Crystal; Space group; Case; Theory; Remark; Theoretical band gap [eV]; experiment
tetragonal WPdNi2Ge2; P4mm, no. 99; under +3.38% shear between [110] and [001]; optPBE-vdW; -; 0.00; -
monoclinic SbSeCl; Pm, no. 6; -; HISS+SOC; -; 1.31; -
trigonal Hf2TaWS8; P3m1, no. 156; -; sX-LDA; -; 0.00; -
trigonal AlInSi2O6; P312, no. 149; -; LMBJ; -; 2.61; -
Sr2PtAuIn12; I4/mmm; -; HSE03; -; 0.00; -
Cs3KRb2O6; Imm2; -; PBEsol; -; 1.77; -
rhombohedral Ti2V2C3; R3m, no. 160; +2% isotropic strain within the (0001) plane; WC; -; 0.00; -
tetragonal MgScAlTe4; I-4, no. 82; +1% uniaxial strain parallel to [110]; GLLB-SC; -; 2.66; -
cubic manganese aluminum; Pm-3m, no. 221; -; GW (G0W0 from PBE); -; 0.00; -
orthorhombic Zr2B3; Cmcm, no. 63; -; HSE06; -; 0.00; -
monoclinic WSeTe; C2/m, no. 12; C2/m ordering, 55% unlike pairs; rev-vdW-DF2; -; 0.82; -
In2Ga3As2Bi3; Imm2; +0.75% biaxial strain in the (001) plane; LDA; -; 0.00; -
hexagonal MnNiGe; P63/mmc, no. 194; ↑↑↓↓ spin order; PBEsol; -; 0.00; -
orthorhombic WCrPd6; Pmm2, no. 25; -; PBEsol; -; 0.00; -
orthorhombic CaRuN3; Cmcm, no. 63; -; HSE06; -; 0.00; -
tetragonal ZrTiGe2O8; I-4, no. 82; +2.4% isotropic strain within the (001) plane; PBEsol; -; 2.36; -
trigonal BaRhO6I; P312, no. 149; -; HSE06; doubtful: two programs disagree under PBEsol; 3.69; -
trigonal Ag7Ga2; P-3m1, no. 164; +1% uniaxial strain parallel to [0001]; TPSS; -; 0.00; -
monoclinic GeSnS2Se2; Cm, no. 8; -; HSE06+D3(BJ); -; 1.12; -
tetragonal GeSc2Te4; I-4m2, no. 119; -; rev-vdW-DF2; -; 0.20; -
BaGe7P12; R-3; +2% biaxial strain in the (0001) plane; HSE06; -; 1.57; unstrained BaGe7P12 (R-3): band gap 1.6 eV (powder, diffuse reflectance)
Ba2Lu2O5; Ima2; +1.5% biaxial strain in the (100) plane; TPSSh; -; 3.52; -
trigonal Mg2Ti4CN; P-3m1, no. 164; uniaxial ε_[0001] = -3%, ε_⊥ = 0; WC; -; 0.00; -
delta-TiH2; Fm-3m; -; LAK; -; 0.00; band gap 0 eV (metallic, no gap)
LaCoO3; Imma; -; PBEsol+DMFT; -; 0.00; LaCoO3 (perovskite, R-3c): band gap 0.5 eV (low-spin state, t2g to eg gap)
rhombohedral Sb2Sc2Se3Te3; R3m, no. 160; -1.5% (0001) biaxial strain, out-of-plane dimension fixed; r2SCAN+D3(BJ); -; 0.39; -
tetragonal FePt4Zn; P4/mmm, no. 123; -; PBEsol+SOC; -; 0.00; -
C16H10ZnN4S4; C2; -; DD-r2SCANH; -; 4.77; -
monoclinic KC2N2I; C2/m, no. 12; +2% uniaxial strain parallel to [010]; r2SCAN; -; 4.89; -
tetragonal YV2Ru3; P4/mmm, no. 123; -; MS2; -; 0.00; -
Na2LaYSe4; P2/m; -; HSE06; -; 2.82; -
PbSnS2; Amm2; +1% biaxial strain in the (001) plane, other dimensions held; rSCAN; -; 0.94; unstrained PbSnS2 (Pnma): optical gap 1.05 eV